First-principles data

compound	symmetry	functional	remark	theoretical band gap [eV]	lab value
B₂CS	I-42d	r2SCAN	-	1.62	-
La₃Sn₇	Cmmm	r2SCAN	-	0.00	-
MgMn₅O₈	I-4m2	r2SCAN+U	-	1.43	-
Sc₃MoN₄	I-43m	HSE06	-	1.62	-
PtS	P42/m	HSE06	-	1.25	PtS (P42/mmc): optical gap 1.4 eV (at an unstated temperature, by diffuse reflectance)
Ca₄ZnSe₅	R3m	HSE06	-	2.51	-
NdCdAsO	P4/nmm	HSE06	4f levels left out	1.68	-
Sb₄S₃	Pnma	HSE06	-	2.01	-
InV₂O₅	C2/c	HSE06	-	1.06	-
terbium sesquitelluride	Fddd	HSE06	4f levels left out	1.19	-
NaLuO₂	R-3m	r2SCANh	-	5.39	-
AgMg2GaTe4	I-42m	DD-r2SCANH with spin-orbit coupling	-	2.32	-
Mn₇(PO₄)₆	P-1	HSE06	-	2.01	-
Y₄N₃S	R-3m	r2SCAN	-	0.00	-
Sc6TeO12	R-3	HSE06	-	5.47	-
Gd₆WO₁₂	R-3	HSE06	-	4.56	-